First-principles data

According to r2SCAN meta-GGA, an Al₈In₈BeZn₇O₃₂(102) slab (space group Fmm2, #42) has a surface formation energy of 1.36 J/m2.
At the r2SCAN meta-GGA level, Al₁₀Sr₅Si₁₄O₄₈ (space group P1, #1) shows a net spin moment of 0.00 μB/atom.
At the r2SCAN+U level, a (0001)-oriented surface of geikielite (TiMgO₃) (space group R3̄, #148) (on: anion) shows an E_ads(H) on an anion of 0.51 eV.
According to r2SCAN meta-GGA, ZrY₄Si₃ (space group P3̄1m, #162) has a net spin moment of 0.02 μB/atom.
At the r2SCAN meta-GGA level, a Nb₂TiC₂(013) slab (space group Fddd, #70) (remark: on (013), next to Nb) shows a r2SCAN E_act for NH₃_ads dissociation of 0.66 eV and an ETS for NH₃ dissociation in r2SCAN of -0.368 eV.
At the r2SCAN meta-GGA level, Ir₇Mg₄As₆ (space group Im3̄m, #229) shows a compression modulus of 174 GPa.
According to r2SCAN meta-GGA, Ba2(O2)F2 (space group C2/m) has a compression modulus of 67 GPa.
According to r2SCAN+rVV10, C4H6O5N6 (space group P21) has a self-trapped hole (STH) level above Ev of 0.93 eV and an energy gain upon hole self-trapping of 0.332 eV.
According to DD-r2SCANH with spin-orbit coupling, ordered Mg₀.₅Zn₀.₅S (space group P4̄m2, #115) has a calculated Eg of 4.62 eV.
At the r2SCAN+rVV10 level, a Mg₂BaP₂(112̄0) slab (space group P3̄m1, #164) (against: water) shows an ionization potential (semilocal DFT) of 4.21 eV and a semilocal EA of 2.77 eV.
At the r2SCAN meta-GGA level, PtNiSi₂ (space group Pmc2₁, #26) shows a G of 93 GPa and an E of 239 GPa.
According to r2SCAN meta-GGA, BiPt₂Y₅ (space group I4/mcm, #140) has a net spin moment of 0.00 μB/atom.
At the r2SCAN meta-GGA level, CrCa₂₆F₅₄ (space group Immm, #71) shows a ΔHf of -4.19 eV atom⁻¹.
At the r2SCAN meta-GGA level, AlInCdO₄ (space group Cmcm, #63) shows a compression modulus of 161 GPa.
At the r2SCAN meta-GGA level, CuDy₂Ge₄O₁₂ (space group P1̄, #2) shows a ΔHf of -2.29 eV atom⁻¹.
At the r2SCAN meta-GGA level, a CuHf₂Si₄(021) slab (space group Cmcm, #63) shows a work function φ of 4.64 eV.
At the HSE06 hybrid DFT level, SiH₂ (space group Cmcm, #63) shows a calculated minimum direct band gap of 4.09 eV, a mass density of 0.89 g cm⁻³ and an energy above the lowest-energy combination of other phases of 30 meV per atom.
According to r2SCAN meta-GGA, a GaTa(211) slab (space group P4/mmm, #123) has a surface formation energy of 1.86 J/m2.
As measured, Nb3Te4 (P63/m) has a volume of 25.69 Å³/atom (diffraction). According to r2SCAN meta-GGA, Nb₃Te₄ (space group P6₃/m, #176) has a V/N of 26.5 Å3/atom.
According to HSE06 hybrid DFT, GaCoLa₂O₆ (space group Pmma, #51) has a calculated Eg of 3.12 eV.
At the HSE06 hybrid DFT level, orthorhombic SnCdO₃ shows a V/N of 12.1 Å3/atom.
According to r2SCAN meta-GGA, Pd₅ScSb (space group P4/mmm, #123) has a mass density of 9.67 g cm⁻³, an energy above the lowest-energy combination of other phases of -17 meV per atom, a cohesive energy per atom of 4.58 eV atom⁻¹ and a density of states at the Fermi level of 0.21 per eV per atom.
At the r2SCAN+D4 level, YSbSe3 (space group P21/m) shows a mass density of 5.19 g cm⁻³ and an energy above the lowest-energy combination of other phases of 31 meV per atom.
At the r2SCAN meta-GGA level, IrTc (space group P6̄m2, #187) shows a compression modulus of 362 GPa.